Computed values

Q: What does Stillinger-Weber (force field) give for CdHg4Se4Te [Imm2, No. 44]?
A: The softest optical mode frequency at q = 0 (negative if unstable) is 35.09 cm⁻¹.

Q: What does DFT (LDA) give for a CdHgZnS3(010) slab [Imm2, No. 44] (5.9 Å slab)?
A: The average nearest-neighbor distance is 2.375 Å, the slab thickness between the outermost nuclei is 4.356 Å and the smallest interatomic separation is 2.269 Å.

Q: What does WC give for ZnCdO2 [P-4m2, No. 115]?
A: The GH is 19.78 GPa, the Young's modulus (Voigt–Reuss–Hill average) is 56.36 GPa, the excess enthalpy over a mechanical mixture of F-43m CdO and F-43m ZnO is 25.62 meV atom⁻¹, the Poisson's ratio (Voigt–Reuss–Hill average) is 0.425, the longitudinal wave velocity of the polycrystalline aggregate is 4.903 km s⁻¹ and the S-wave velocity of the polycrystalline material is 1.773 km s⁻¹.

Q: What does DFT-PBEsol give for the (100) surface of ZrSiO4 [I41/amd] (9.9 Å film)?
A: The specific surface energy is 0.97 J/m².

Task: estimate the DFT-PBEsol result for SnCSi6 [Pm, No. 6].
Answer: S-wave velocity of the polycrystalline material 4.321 km s⁻¹ and Debye temperature from elastic wave velocities 536.8 K

Q: What does DFT-PBE give for LiCoAs [P4/nmm, No. 129]?
A: The lattice parameter a is 3.753 Å, the length of lattice vector c is 6.135 Å, the density ρ is 5.410 g/cm³, the average nearest-neighbor distance is 2.466 Å and the smallest interatomic separation is 2.353 Å.

Task: estimate the TPSS result for a neutral Al vacancy (next to 3 As and 1 Sb) in Al3PAsSb [P3m1] (24-atom cell, from the pure elements) (remark: doubtful: it includes the strain energy of another functional's geometry).
Answer: defect formation energy 2.92 eV

Q: What does r2SCAN+D3(BJ) give for a cadmium substitutional on aluminum in CuAu-I AlGaAs2 (site fraction 1/8) (remark: doubtful: it includes the strain energy of another functional's geometry)?
A: The substitution energy is 1.68 eV.

Q: What does PBE+D3 give for a Cs2RbI3(110) slab [I4/mmm, No. 139] (15.1 Å slab)?
A: The ionization potential is 5.24 eV.

Q: What does DFT-PBEsol give for a TiTaC2(11-20) slab [R-3m, No. 166] (6.2 Å slab)?
A: The specific surface energy is 3.91 J/m².

Q: What does WC give for Ge2Si5C [I-4, No. 82]?
A: The calculated HOMO-LUMO gap is 0.184 eV.

Task: estimate the DFT-PBEsol result for Cd2SnO4 [Pbam].
Answer: average volume per atom 12.7 A^3/atom
As measured, it has a volume of 12.51 Å³/atom (diffraction).

Task: estimate the PBE0@PBE result for GaAlN2 [Pmc2_1, No. 26].
Answer: calculated band gap 5.00 eV

Q: What does DFT-PBE give for NiAsSe [P2_13, No. 198]?
A: The DOS within ~0.4 eV of EF is 0.501 states/eV per atom.

Q: What does DFT-r2SCAN give for Mg2SnZnO4 [P4/mmm, No. 123]?
A: The average volume per atom is 11.6 A^3/atom.

Task: estimate the DFT (LDA) result for a CoAl(11-20) slab [P-6m2, No. 187] (8.1 Å slab).
Answer: DOS within ~0.2 eV of EF 0.876 states/eV per atom and largest atomic spin magnetic moment 0.950 μ_B

Q: What does DFT-PBEsol give for Ba2HfZrO6 [P4/mmm, No. 123]?
A: The average volume per atom is 14.5 A^3/atom.

Task: estimate the DFT (LDA) result for fluorite-type PtGa2 [Fm-3m, No. 225] (remark: doubtful).
Answer: DOS within ~0.4 eV of EF 0.373 states/eV per atom

Task: estimate the DFT-PBEsol result for TaWMo [I4mm, No. 107].
Answer: average volume per atom 16.1 A^3/atom

Task: estimate the PW91 result for a fluorite CdF2(111) slab [Fm-3m, No. 225] (15.8 Å slab) (remark: doubtful: it includes the strain energy of another functional's geometry).
Answer: specific surface energy 0.33 J/m²

Task: estimate the DFT-r2SCAN result for a W2MoGe2Si4(110) slab [Imm2, No. 44] (9.3 Å slab).
Answer: DOS within ~0.2 eV of EF 0.439 states/eV per atom

Task: estimate the DFT-PBEsol result for NbZrO4 [P-4m2] (remark: doubtful).
Answer: DOS within ~0.4 eV of EF 0.503 states/eV per atom

Task: estimate the DFT-PBE result for a double perovskite Ba2CaMoO6(110) slab (9.0 Å slab).
Answer: average nearest-neighbor distance 2.130 Å, slab thickness between the outermost nuclei 8.527 Å and smallest interatomic separation 1.795 Å

Q: What does DFT-PBE give for Si5GeSn4 [P1]?
A: The average volume per atom is 26.4 A^3/atom.

Task: estimate the DFT-PBEsol result for a nanosheet of TaS2.
Answer: work function φ 5.96 eV

Q: What does PET-MAD-S 1.6 (machine-learned potential) give for a neutral silicon vacancy (site 2 of 4) in ZrTi3Si4 [Pm, No. 6] (supercell size: 32 atoms, reference: pure elements)?
A: The defect formation energy is 2.27 eV.

Task: estimate the revPBE result for a Be2YTaSi2(11-20) slab [P-3m1, No. 164] (7.4 Å slab).
Answer: work function φ 3.95 eV

Task: estimate the DFT-PBEsol result for a neutral germanium vacancy in SnGeO4 [Cmmm, No. 65] (cell size N_atoms = 24).
Answer: cell spin magnetic moment 3.998 μ_B and largest atomic spin magnetic moment 0.485 μ_B

Q: What does DFT-PBE give for Ga2NAs [R3m, No. 160]?
A: The DOS within ~0.2 eV of EF is 0.137 states/eV per atom.

Task: estimate the PET-MAD-S 1.6+D3(BJ) (machine-learned potential) result for In2AlPAs2 [Cm].
Answer: GH 31.55 GPa, Young's modulus (Voigt–Reuss–Hill average) 81.52 GPa, Poisson's ratio (Voigt–Reuss–Hill average) 0.292, Vickers hardness (empirical model) 4.763 GPa, longitudinal wave velocity of the polycrystalline aggregate 4.726 km s⁻¹ and S-wave velocity of the polycrystalline material 2.561 km s⁻¹

Q: What does SCAN give for GeSiN2O [Cm, No. 8] (remark: doubtful: it includes the strain energy of another functional's geometry)?
A: The ΔHf is -1.26 eV atom⁻¹.

Q: What does DFT-PBE give for FeNiB2 [I-4m2, No. 119]?
A: The DOS within ~0.4 eV of EF is 0.536 states/eV per atom, the spin polarization around the Fermi energy is -38.42 % and the largest atomic spin magnetic moment is 1.019 μ_B.